HSE run on tetragonal PdCoNb₄Ti₆ in I4/mmm, #139 finished: volume per atom = 16.3 Å^3/atom
r²SCAN run on cubic MgCuRhSc in F4̄3m, #216 finished: volume per atom = 15.9 Å^3/atom
PET-OMAD-S (machine-learned potential) run on V2MoCr in Fm-3m finished: volume per atom = 13.0 Å^3/atom
AM05 run on tetragonal NiRh₅ in P4/mmm, #123, +1% uniaxial strain along [001] finished: volume per atom = 13.0 Å^3/atom
r2SCAN+D3(BJ)-ATM run on ZrOHI in R-3m, at 8 GPa finished: volume per atom = 14.4 Å^3/atom
r²SCAN run on rhombohedral FeBiB₂O₆ in R3̄, #148 (remark: not the ground state) finished: volume per atom = 10.8 Å^3/atom
HSE run on monoclinic BiCdMgK₃O₆ in C2, #5 finished: volume per atom = 14.5 Å^3/atom
r2SCAN+rVV10 run on orthorhombic CuNiZn in Imma, #74 finished: volume per atom = 12.2 Å^3/atom
GGA-PBEsol run on ilmenite CdSnO3 in R-3, +1.5% uniaxial strain along [11-20] finished: volume per atom = 13.0 Å^3/atom
GGA-PBEsol run on orthorhombic lithium hydrosulfide in Ama2, #40 finished: volume per atom = 15.2 Å^3/atom; vs measured: volume 15.90 Å³/atom (diffraction)
HSE12s run on orthorhombic Al₅PAs₂Sb₂ in Imm2, #44 finished: volume per atom = 24.7 Å^3/atom
rMS-RPBEl run on monoclinic AlAg in Pm, #6 finished: volume per atom = 16.5 Å^3/atom; vs measured: AlAg (R-3m): volume 17.18 Å³/atom (diffraction)